2H-GaS: theory against experiment

Debye temperature
- calculated, PBE0: 206 K
- calculated, MS2: 98.5 K
- calculated, HSE06+D3: 301 K
- calculated, BEEF-vdW: 188 K
- calculated, rVV10: 261 K
- calculated, rev-vdW-DF2: 256 K
- calculated, r2SCANh: 250 K
- calculated, DFT-r2SCAN: 193 K
- calculated, PBE+D3: 255 K
- calculated, DFT (LDA): 256 K
- calculated, DFT-PBEsol: 171 K
- calculated, optB88-vdW: 256 K
- calculated, vdW-DF3-opt2: 264 K
- calculated, revPBE+D3: 291 K
- measured: 215 K (hexagonal)

C66
- calculated, r2SCAN+D4: 45.6 GPa
- calculated, DFT (LDA): 45.2 GPa
- calculated, r2SCAN+rVV10: 45.5 GPa
- calculated, DFT-PBEsol: 41.5 GPa
- calculated, DFT-r2SCAN: 44 GPa
- calculated, optB88-vdW: 39.7 GPa
- calculated, r2SCAN+D3: 45.8 GPa
- calculated, HSE06+D3: 46.6 GPa
- calculated, BEEF-vdW: 37.4 GPa
- calculated, vdW-DF3-opt2: 40.9 GPa
- calculated, optB86b-vdW: 40.8 GPa
- calculated, LAK: 46.7 GPa
- calculated, PBE0: 41.1 GPa
- calculated, OFR2: 42.8 GPa
- measured: 44.3 GPa (Brillouin scattering by Polian et al.)

C11
- calculated, HSE06+D3: 126 GPa
- calculated, vdW-DF2: 88.4 GPa
- calculated, PBE0: 108 GPa
- calculated, vdW-DF3-opt2: 111 GPa
- calculated, OFR2: 115 GPa
- calculated, DFT (LDA): 123 GPa
- calculated, revPBE+D3: 114 GPa
- calculated, optB86b-vdW: 110 GPa
- calculated, PBE+D3(BJ): 109.9 GPa
- calculated, DFT-PBEsol: 110 GPa
- calculated, DFT-r2SCAN: 117 GPa
- calculated, PBE+D3: 111 GPa
- calculated, HSEsol: 120 GPa
- calculated, r2SCAN+D4: 123 GPa
- measured: 157 GPa (β, single crystal, Brillouin scattering)
- measured: 155 GPa (β, neutron scattering)

Lattice constant c
- calculated, DFT-PBEsol: 16.03 Å
- calculated, DFT-HSE06: 17.08 Å
- calculated, HSEsol: 16.1 Å
- calculated, vdW-DF2: 16.02 Å
- calculated, PBE+D3(BJ): 15.45 Å
- calculated, optB88-vdW: 15.61 Å
- calculated, optB86b-vdW: 15.57 Å
- calculated, DFT-r2SCAN: 16.13 Å
- calculated, PBE0: 17.32 Å
- calculated, r2SCAN+D3(BJ): 15.51 Å
- calculated, DFT-PBE: 17.61 Å
- calculated, rev-vdW-DF2: 15.53 Å
- calculated, DFT (LDA): 15.24 Å
- calculated, r2SCAN+D3: 15.55 Å
- measured: 15.5 Å (hP8)
- measured: 15.504 Å (2H hexagonal (beta), X-ray diffraction)
- measured: 15.49 Å (hexagonal, layered)

Electron mobility at 300 K
- calculated, PBEsol on HSE06 bands + SOC: 45.21 cm²/(V s)
- measured: 25 cm²/(V s) (single crystal, 298 K, Hall mobility, n-type, under illumination, photo-Hall effect)
- measured: 12 cm²/(V s) (Hall mobility)

Bulk modulus
- calculated, HSE06+D3, Reuss's bound, as under hydrostatic pressure: 36.2 GPa
- calculated, PBE0: 16.2 GPa
- calculated, DFT (LDA): 37.67 GPa
- calculated, r2SCAN+D3: 36.1 GPa
- calculated, r2SCAN0: 26.5 GPa
- calculated, optB88-vdW: 33.9 GPa
- calculated, rev-vdW-DF2, Reuss's bound, as under hydrostatic pressure: 27.9 GPa
- calculated, DFT-r2SCAN: 24.4 GPa
- calculated, vdW-DF-cx, Reuss's bound, as under hydrostatic pressure: 25.7 GPa
- calculated, LDA, Reuss's bound, as under hydrostatic pressure: 29.4 GPa
- calculated, DFT-PBEsol: 21.8 GPa
- calculated, r2SCAN0, Reuss's bound, as under hydrostatic pressure: 14.5 GPa
- calculated, PBE0, Reuss's bound, as under hydrostatic pressure: 2.07 GPa
- calculated, r2SCAN, Reuss's bound, as under hydrostatic pressure: 12.4 GPa
- measured: 37 GPa